Experiment gives NH6AsO4 (I-42d) a refractive index of 1.5583 (at 1000 nm, in the basal plane). NH6AsO4 (#122) was studied in GGA-PBE (remark: of the electrons alone, at long wavelengths), where its index of refraction (n) equals 1.58 and its double refraction equals 0.0920. In experiments on C (Fd-3m), the refractive index is 2.417 (diamond, average index). In experiments on C (graphite, P63/mmc), the size of the birefringence is 0.5 (single crystal). C (#227) was studied in GGA-PBEsol (remark: of the electrons alone, at long wavelengths), where its index of refraction (n) equals 2.42 and its double refraction equals 0.000. As measured, ZnS (F-43m) has a refractive index of 2.4 (cubic, at 632 nm, 298 K). As measured, ZnS (wurtzite, P63mc) has a size of the birefringence of 0.02. Within RPBE, zinc-blende ZnS (#216) (remark: of the electrons alone, at long wavelengths) is found to have an index of refraction (n) of 2.41 and a double refraction of 0.000. As measured, SnS (Pnma) has a refractive index of 3.6 (single crystal, doped, infrared reflectivity). alpha-SnS was studied in BLYP (remark: of the electrons alone, at long wavelengths), where its index of refraction (n) equals 2.65 and its double refraction equals 0.472. Experimentally, ZrS2 (P-3m1) has a refractive index of 3.14 (in the basal plane). Within r2SCAN+D3, 1T-ZrS2 (#164) (remark: of the electrons alone, at long wavelengths) is found to have an index of refraction (n) of 2.85 and a double refraction of 0.836. When AgGaSe2 (I-42d) is measured, the refractive index is 2.8 (chalcopyrite) and the size of the birefringence is 0.0328 (ne < no). Within r2SCAN with independent particles and r2SCAN's gap, chalcopyrite AgGaSe2 (I-42d) (on the r2SCAN structure) (remark: at long wavelengths) is found to have an index of refraction (n) of 2.83 and a double refraction of 0.0319. Li3BO3 (#14) was studied in GGA-PBE (remark: of the electrons alone, at long wavelengths), where its index of refraction (n) equals 1.62 and its double refraction equals 0.0805. Within r²SCAN, tetragonal MoBaO4 (crystal structure from r2SCAN with D4 dispersion) (remark: of the electrons alone, at long wavelengths) is found to have an index of refraction (n) of 1.84 and a double refraction of 0.00603. Experiment gives Ga2O3 (C2/m) a refractive index of 1.93. Within r2SCAN with independent particles and G0W0's gap, at long wavelengths, monoclinic Ga2O3 (r2SCAN-optimized structure) is found to have an index of refraction (n) of 1.82 and a double refraction of 0.0240. Within r2SCAN+U with independent particles and r2SCAN+U's gap, at 589 nm, spinel Cr2ZnO4 (r2SCAN+U relaxed structure) is found to have an index of refraction (n) of 2.30 and a double refraction of 0.0116. Within HSE, Nb2Mg4O9 (#165) (remark: of the electrons alone, at long wavelengths) is found to have an index of refraction (n) of 1.91 and a double refraction of 0.0205. In experiments on Al2O3 (R-3c), the refractive index is 1.7 (sapphire, approximate) and the size of the birefringence is 0.008 (corundum, ruby and sapphire varieties). α-Al2O3 (#167) was studied in r2SCAN0 (remark: of the electrons alone, at long wavelengths), where its index of refraction (n) equals 1.71 and its double refraction equals 0.00555. In experiments on PbSe (Fm-3m), the refractive index is 4.65 (at 1240 nm). Within PBE+D3, B1 PbSe (remark: of the electrons alone, at long wavelengths) is found to have an index of refraction (n) of 4.68 and a double refraction of 0.000. Within HSE06+D3, CaTe2O5 (#14) (remark: of the electrons alone, at long wavelengths) is found to have an index of refraction (n) of 1.87 and a double refraction of 0.149. Within RPBE, monoclinic NbSmO4 (remark: of the electrons alone, at long wavelengths) is found to have an index of refraction (n) of 2.13 and a double refraction of 0.0749. Within HSE, CoTa2O6 (P42/mnm) (on the r2SCAN+U structure) (remark: on the structure from r²SCAN+U, of the electrons alone, at long wavelengths) is found to have an index of refraction (n) of 2.19 and a double refraction of 0.0802.